## cubic perovskite SrZrO3, at 5 GPa, started as Pmmm
MACE-MPA-0 (machine-learned potential) results
mean atomic volume: 14 Å^3/atom
expt.: SrZrO3 (Pnma) at ambient pressure: volume = 13.79 Å³/atom (diffraction)

## RuMoCN (space group P3m1)
SevenNet-l3i5 (machine-learned potential) results
mean atomic volume: 11 Å^3/atom

## ZnGeHf2P4 (space group I-4)
PET-MAD-S 1.6 (machine-learned potential) results
mean atomic volume: 23 Å^3/atom

## AlBAs2 (space group C2/m)
DFT (LDA) results
mean atomic volume: 18 Å^3/atom

## BaAlGeH (space group P3m1), -0.75% uniaxial strain along [0001]
CHGNet 0.3.0 (machine-learned potential) results
mean atomic volume: 22 Å^3/atom
expt.: unstrained BaAlGeH (P3m1): volume = 21.32 Å³/atom (300 K, diffraction)

## TbYNi4 (space group F-43m), -2% biaxial strain in the (001) plane
PET-OMat-S (machine-learned potential) results
mean atomic volume: 15 Å^3/atom

## WV3N4 (space group P-3m1)
GFN1-xTB (tight binding) results
mean atomic volume: 8 Å^3/atom

## NaLaTi2O6 (space group P4/mmm), +0.8% uniaxial strain along [110]
DFT-PBEsol results
mean atomic volume: 12 Å^3/atom

## wurtzite AlN (space group P63mc), -1.5% uniaxial strain along [11-20]
MEAM (force field) results
mean atomic volume: 10 Å^3/atom
expt.: unstrained AlN (P63mc): volume = 10.43 Å³/atom (diffraction)

## rutile GeO2 (space group P42/mnm), +1% biaxial strain in the (100) plane
DFT-PBE results
mean atomic volume: 10 Å^3/atom
expt.: unstrained GeO2 (P42/mnm): volume = 9.26 Å³/atom (diffraction)

## HfSnS3Se (space group P3m1)
PBE+D3(BJ) results
mean atomic volume: 23 Å^3/atom

## Ti2CN (space group Pmmn), -0.8% uniaxial strain along [100]
GFN1-xTB (tight binding) results
mean atomic volume: 9 Å^3/atom

## PtSi (space group F-43m)
DFT-PBE results
mean atomic volume: 20 Å^3/atom
expt.: PtSi (Pnma): volume = 14.95 Å³/atom (diffraction)

## CsK3Cl4 (space group R-3m), -2.4% uniaxial strain along [11-20]
DFT-PBE results
mean atomic volume: 35 Å^3/atom

## rock-salt AgBr
r2SCAN+SOC results
mean atomic volume: 24 Å^3/atom
expt.: volume = 24.04 Å³/atom (diffraction)

## MgTiS3 (space group P1)
DFT (r2SCAN) results
mean atomic volume: 20 Å^3/atom